Calculated properties

Formula, Space group, System, Theory, Result, experiment
C10Cl8, No. 14, -, vdW-DF3-opt2, formation energy -0.1 eV/atom, -
Ca2TeF2, P-3m1, -1% biaxial strain in the (11-20) plane, HSE, mean electron effective mass 0.53 m_e, -
Mg2PbCl6 (magnesium lead chloride), No. 162, +1.5% biaxial strain in the (0001) plane, HSE, volume 26 Å³/atom, -
V11Co intermetallic, No. 71, -1.2% uniaxial strain along [001], PET-OMat-S (machine-learned potential), volume 13 Å³/atom, -
Na2Ba2UO2S4, P-1, -, PET-MAD-S 1.6 (machine-learned potential), volume 23 Å³/atom, "volume = 22.92 Å³/atom (100 K, diffraction)"
RbIF, I4/mmm, -, r²SCAN, formation energy -2.0 eV/atom, -
BaB6 (barium boride), No. 221, -, HSE, formation energy -0.5 eV/atom, formation enthalpy = -0.493 eV/atom (298 K)
La3NbO7 (lanthanum niobium oxide), No. 63, -, r²SCAN, computed smallest direct gap 3.490 eV, -